First-principles data

We ran revTPSS on YNiSb [F-43m] and found that its volume is 20.7 Å³ per atom. Experiment gives it a volume of 20.96 Å³/atom (diffraction).
We ran r2SCAN on Ge2 Sb1 Sr5 [I4/mcm] and found that its volume is 33.7 Å³ per atom.